Simulation summary

MgNa2H4 [I4/mmm, No. 139] was studied in r2SCAN (remark: doubtful), where its average electron effective mass equals 0.59 m_e.

Ti2LaKO6 [C2/m, No. 12] was studied in LMBJ (remark: doubtful), where its average electron effective mass equals 3.64 m_e.

CuAu-ordered InCuS2 [P-4m2, No. 115] was studied in HSE06, where its average electron effective mass equals 0.15 m_e. Experimentally, InCuS2 (I-42d) has an electron mass of 0.16 m_e.

CaSr3SO3 [Amm2, No. 38] was studied in r2SCAN (remark: doubtful), where its average electron effective mass equals 0.49 m_e.

scheelite NbLuO4 was studied in HSE06 (remark: doubtful), where its average electron effective mass equals 2.17 m_e.

Cs2Ag2Si3C [Pmm2] was studied in r2SCAN+D3(BJ), where its average electron effective mass equals 0.42 m_e.

Within HSE06, ordered In0.25Al0.75P0.25Sb0.75 [Pmm2, No. 25] is found to have an average electron effective mass of 0.16 m_e.

KHI2 [R-3m] was studied in optPBE-vdW, where its average electron effective mass equals 0.45 m_e.

Ag2SbOF5 [Imm2, No. 44] was studied in HSE06, where its average electron effective mass equals 0.56 m_e.

Within PBEsol, HgZnCd2Te4 [Pmm2] is found to have an average electron effective mass of 0.03 m_e.

Sr3As2 [P-3m1, No. 164] was studied in N12, where its average electron effective mass equals 0.39 m_e.

Al2AuAgS4 [I-4, No. 82] was studied in r2SCAN, where its average electron effective mass equals 0.22 m_e.

Al4ZrSiO10 [Amm2] was studied in PBEsol (remark: doubtful), where its average electron effective mass equals 2.58 m_e.

Within LDA, ordered Mo0.5W0.5O3 [P-1, No. 2] is found to have an average electron effective mass of 0.71 m_e.

PtSiO3 [C2/m] was studied in r2SCAN+rVV10, where its average electron effective mass equals 1.14 m_e.

Within LDA, ordered Mg0.5Zn0.5Se0.25Te0.75 [P-4m2, No. 115] is found to have an average electron effective mass of 0.14 m_e.